{"formula": "YNiSi2", "sg": "Cmcm, orthorhombic", "xc": "PBEsol", "volume [Å3/atom]": 16}
{"formula": "Sn3Ir2Te3", "sg": "R-3", "xc": "PBE", "volume [Å3/atom]": 27}
{"formula": "ThUSb2S2", "sg": "P4/nmm, tetragonal", "xc": "r2SCAN", "volume [Å3/atom]": 25}
{"formula": "MnCo2", "sg": "Cmmm, orthorhombic", "xc": "r2SCAN", "volume [Å3/atom]": 12}
{"formula": "potassium dithioferrate", "sg": "I-42d, tetragonal", "expt.": "KFeS2 (C2/c): volume 24.80 Å³/atom (diffraction)", "xc": "r2SCAN", "volume [Å3/atom]": 25}
{"formula": "Ca3B2O4F4", "sg": "C2", "xc": "r2SCAN+rVV10", "volume [Å3/atom]": 12}
{"formula": "CoP2O6", "sg": "C2", "expt.": "CoP2O6 (C2/c): volume 11.84 Å³/atom (diffraction)", "xc": "r2SCAN+U", "volume [Å3/atom]": 13}
{"formula": "KBeMnF6", "sg": "C2/c, monoclinic", "xc": "r2SCAN", "volume [Å3/atom]": 14}